Calculated properties

TlBiI4 (Cmmm) by PET-OMAD-S (machine-learned potential) => volume 46 Å³/atom
Nd2O2Te (P-3m1) by MACE-MPA-0 (machine-learned potential) => volume 21 Å³/atom [experiment: Nd2O2Te (I4/mmm): volume = 20.75 Å³/atom (diffraction)]
cubic PbTiO3 (Pm-3m) by GGA-PBEsol => volume 12 Å³/atom [experiment: PbTiO3 (P4mm): volume = 12.68 Å³/atom (298 K, diffraction)]
CaAgZn2 (Fm-3m) by GGA-PBEsol => volume 18 Å³/atom
rutile CrO2 (P42/mnm) by GGA-PBEsol (remark: not the ground state) => volume 9 Å³/atom [experiment: volume = 9.50 Å³/atom (diffraction)]
antifluorite Cu2Se (Fm-3m) by GGA-PBE => volume 17 Å³/atom [experiment: Cu2Se (F-43m): volume = 16.60 Å³/atom (diffraction)]
Pb2HfTiO6 (Fm-3m), +0.75% biaxial strain in the (001) plane by GGA-PBEsol => volume 13 Å³/atom
NaLiTa2S6 (R32) by GGA-PBEsol => volume 20 Å³/atom
SrInAl2As (P3m1) by BLYP => volume 28 Å³/atom
ordered Mg0.4Hg0.6Te (Imm2) by RPBE => volume 37 Å³/atom
LaZrNO2 (Pmma) by GGA-PBEsol => volume 14 Å³/atom
Ta2CrB2 (P4/mbm) by GGA-PBE => volume 11 Å³/atom
InTe (P63/mmc) by PBE+D3(BJ) => volume 35 Å³/atom [experiment: InTe (Fm-3m): volume = 29.22 Å³/atom (diffraction)]
SnSi5Ge6 (Cm), -1.2% uniaxial strain along [100] by GGA-PBE => volume 23 Å³/atom
SiO2 (P6222), -1% biaxial strain in the (0001) plane by GGA-PBEsol => volume 14 Å³/atom [experiment: unstrained SiO2 (P6222): volume = 13.23 Å³/atom (diffraction)]
rocksalt scandium mononitride by LAK => volume 12 Å³/atom [experiment: volume = 10.94 Å³/atom (diffraction)]
rocksalt tin monotelluride by PET-OMat-S (machine-learned potential) => volume 33 Å³/atom [experiment: volume = 31.11 Å³/atom (diffraction)]
B6N3AsP2 (P31m) by PET-OMat-S (machine-learned potential) => volume 9 Å³/atom
ScBi2RuO6 (R3) by GGA-PBE => volume 13 Å³/atom
Al2SbBr (Cm) by PBE+D3(BJ) => volume 28 Å³/atom
ScInAl2N4 (I-4) by PET-OMat-S (machine-learned potential) => volume 13 Å³/atom
ordered GaP0.4As0.6 (Imm2) by GGA-PBEsol => volume 22 Å³/atom
ordered WSe1.5Te0.5 (Imm2), Imm2-ordered, unlike-pair fraction 36% by rVV10 => volume 23 Å³/atom
TaSiC2 (R3m) by MACE-MPA-0 (machine-learned potential) => volume 12 Å³/atom
Mg2SO (P4/mmm), -1% biaxial strain in the (001) plane by BLYP => volume 14 Å³/atom
Ag4V2O7 (silver pyrovanadate) (P-3m1) by PBE+U => volume 18 Å³/atom
ordered Cd0.5Zn0.5Te (P3m1), -0.75% strain applied along the [11-20] axis by GGA-PBEsol => volume 31 Å³/atom
Cd2As3I (C2/c) by GGA-PBEsol => volume 26 Å³/atom [experiment: volume = 26.35 Å³/atom (diffraction)]
AgAu2N (P4/mmm) by SevenNet-l3i5 (machine-learned potential) => volume 20 Å³/atom
ordered Zr0.25Ti0.75O2 (P2), -0.8% strain applied along the [001] axis by GGA-PBEsol => volume 11 Å³/atom
alpha-cesium tin tribromide, -1% (110) biaxial strain by PET-OMAD-S (machine-learned potential) => volume 38 Å³/atom
rock-salt HgS (Fm-3m) by GGA-PBE => volume 22 Å³/atom [experiment: HgS (F-43m): volume = 25.05 Å³/atom (diffraction)]